{"formula": "2H-LiNbS2", "sg": "P6_3/mmc, #194", "xc": "GW (G0W0@PBE)", "calculated smallest direct gap [eV]": 2.050}
{"formula": "ZrV", "sg": "Pm-3m", "xc": "WC", "magnetic moment [μB/atom]": 0.95}
{"formula": "rock-salt BaS", "case": "at 6 GPa", "xc": "rSCAN", "calculated band gap [eV]": 2.30, "measured": "BaS (Fm-3m) at ambient pressure: band gap = 4.0 eV"}
{"formula": "antifluorite Rb2S", "case": "+0.8% biaxial strain in the (001) plane", "xc": "GGA-PBEsol", "longitudinal speed of sound in a polycrystal [km/s]": 3.070, "transverse speed of sound in a polycrystal [km/s]": 1.637, "elastic Debye temperature [K]": 162.5}
{"formula": "SrAlGeH", "sg": "P3m1, #156", "case": "+2% biaxial strain in the (0001) plane", "xc": "HSE06@PBE", "calculated band gap [eV]": 0.97}
{"formula": "FeAg3 intermetallic", "sg": "Pm-3m, #221", "xc": "PW91", "remark": "not the ground state; doubtful: it includes the strain energy of another functional's geometry", "energy of mixing from Ag and Fe in the Fm-3m structure [meV/atom]": 320.9}
{"formula": "GaAlBP3", "sg": "P3m1", "xc": "GGA-PBEsol", "bulk modulus [GPa]": 99}
{"formula": "Mg2Ag2SbAs", "sg": "P-4m2", "xc": "GGA-PBEsol", "longitudinal speed of sound in a polycrystal [km/s]": 3.889, "transverse speed of sound in a polycrystal [km/s]": 1.575, "elastic Debye temperature [K]": 191.8}
{"formula": "zinc-blende AlAs", "case": "at 4 GPa", "xc": "GGA-PBEsol", "hole mass (harmonic mean over directions) [m_e]": 0.248, "shear modulus (Hill average) [GPa]": 39.64, "Young's modulus (Hill average) [GPa]": 103.5, "elastic constant C11 [GPa]": 123.4, "elastic constant C12 [GPa]": 71.61, "measured": "AlAs (F-43m) at ambient pressure: shear modulus = 44 GPa, Young's modulus = 116 GPa, C12 = 57 GPa; AlAs (zincblende, F-43m) at ambient pressure: C11 = 119.9 GPa"}
{"formula": "rock-salt LaS", "sg": "Fm-3m", "xc": "r²SCAN", "density of states within about 0.2 eV of the Fermi level [states/eV per atom]": 0.552, "mean Fermi velocity [10⁵ m/s]": 7.264, "Drude plasma energy (mean over directions) [eV]": 5.841, "resistivity times mean free path, ρλ (mean over directions) [10⁻¹⁶ Ω m²]": 11.25}
{"formula": "ZnAl2O4 spinel", "sg": "Fd-3m", "xc": "HSE06@PBE", "calculated band gap [eV]": 5.95}
{"formula": "Ge3Si", "sg": "P-4m2", "case": "+1.5% uniaxial strain along [001]", "xc": "Tersoff (force field)", "volume [Å³/atom]": 22.1}
{"formula": "Ni2In-type Mg2Sn", "xc": "GGA-PBEsol", "density [g/cm³]": 4.131, "mean distance to the nearest neighbour [Å]": 2.960, "lattice constant a [Å]": 5.001, "lattice constant c [Å]": 6.209, "mean distance from the Mg site to its first shell of neighbours [Å]": 3.204, "measured": "Mg2Sn (antifluorite, Fm-3m): density = 3.6 g/cm³"}
{"formula": "MgCdTe2 (magnesium cadmium telluride)", "sg": "P-4m2, #115", "xc": "GGA-PBE", "electron effective mass [m_e]": 0.12}
{"formula": "HfScN2 (hafnium scandium nitride)", "sg": "P4/mmm, #123", "xc": "PET-OMAD-S (machine-learned potential)", "shear modulus (Hill average) [GPa]": 176.4, "Young's modulus (Hill average) [GPa]": 420.0, "highest zone-centre vibration of the computed cell [cm⁻¹]": 531.5, "energy of mixing from HfN and ScN in the Fm-3m structure [meV/atom]": -79.20, "Poisson's ratio (Hill average)": 0.190, "longitudinal speed of sound in a polycrystal [km/s]": 7.029}
{"formula": "Al2GaP2As", "sg": "I-4m2, #119", "xc": "GGA-PBEsol", "formation energy [eV/atom]": -0.46}
{"formula": "body-centered cubic V", "case": "+1% biaxial strain in the (001) plane", "xc": "r²SCAN", "volume [Å³/atom]": 13.4, "measured": "unstrained V (Im-3m): volume = 13.72 Å³/atom (diffraction)"}
{"formula": "cubic InAs", "sg": "F-43m, #216", "case": "at 4.5 GPa", "xc": "HSE", "calculated smallest direct gap [eV]": 0.625, "measured": "InAs (F-43m) at ambient pressure: band gap = 0.35 eV (298 K)"}
{"formula": "3C-SiC", "sg": "F-43m", "xc": "r²SCAN", "calculated smallest direct gap [eV]": 5.075, "measured": "smallest direct gap = 6.0 eV (3C, 298 K)"}
{"formula": "MoGeSi", "sg": "Fdd2, #43", "xc": "GGA-PBEsol", "transverse speed of sound in a polycrystal [km/s]": 3.602, "elastic Debye temperature [K]": 495.3}
{"formula": "cubic ReO3", "sg": "Pm-3m", "case": "-2.25% uniaxial strain along [110], other dimensions held", "xc": "GGA-PBEsol", "lowest optical phonon at the zone centre (negative if imaginary) [cm⁻¹]": 362.4}
{"formula": "Cd2HgSeTe2", "sg": "I-4m2, #119", "xc": "PET-OMat-S (machine-learned potential)", "formation energy [eV/atom]": -0.40}
{"formula": "RuIr intermetallic", "sg": "R-3m, #166", "xc": "GGA-PBE", "density of states within about 0.2 eV of the Fermi level [states/eV per atom]": 0.940, "mean Fermi velocity [10⁵ m/s]": 6.787}
{"formula": "LiRuGa2 intermetallic", "sg": "Fm-3m, #225", "xc": "GGA-PBEsol", "elastic constant C44 [GPa]": 95.68, "Poisson's ratio (Hill average)": 0.338}
{"formula": "rock-salt PbTe", "xc": "LDA", "volume [Å³/atom]": 32.6, "measured": "volume = 33.60 Å³/atom (diffraction)"}
{"formula": "TaAl2 intermetallic", "sg": "I4/mmm, #139", "xc": "GGA-PBEsol", "density of states within about 0.2 eV of the Fermi level [states/eV per atom]": 0.639, "mean Fermi velocity [10⁵ m/s]": 5.128, "Drude plasma energy (mean over directions) [eV]": 6.210, "Drude plasma energy (in the basal plane) [eV]": 5.948, "Drude plasma energy (along c) [eV]": 6.703, "resistivity times mean free path, ρλ (mean over directions) [10⁻¹⁶ Ω m²]": 8.596}
{"formula": "B3N2P", "sg": "I-4m2, #119", "xc": "GGA-PBE", "formation energy [eV/atom]": -0.50}
{"formula": "ScAuGe", "sg": "P63mc", "xc": "LDA", "remark": "doubtful", "density of states within about 0.2 eV of the Fermi level [states/eV per atom]": 0.186}
{"formula": "α-Sn", "case": "+1.5% biaxial strain in the (001) plane", "xc": "GGA-PBE", "volume [Å³/atom]": 37.5, "measured": "unstrained Sn (Fd-3m): volume = 34.19 Å³/atom (diffraction)"}
{"formula": "ferroelectric NaNO2", "case": "-1% biaxial strain in the (010) plane", "xc": "MACE-MPA-0 (machine-learned potential)", "volume [Å³/atom]": 13.8, "measured": "unstrained NaNO2 (Imm2): volume = 13.00 Å³/atom (30 K, diffraction)"}
{"formula": "InGaN2 (indium gallium nitride)", "sg": "P-4m2, #115", "case": "+2.4% uniaxial strain along [001]", "xc": "GGA-PBEsol", "bulk modulus [GPa]": 155}
{"formula": "KYTe2 (potassium yttrium telluride)", "sg": "R-3m, #166", "xc": "PET-OMAD-S (machine-learned potential)", "shear modulus (Hill average) [GPa]": 17.87, "Young's modulus (Hill average) [GPa]": 44.48, "elastic constant C11 [GPa]": 56.16, "elastic constant C12 [GPa]": 15.05, "elastic constant C13 [GPa]": 18.35, "elastic constant C33 [GPa]": 45.97}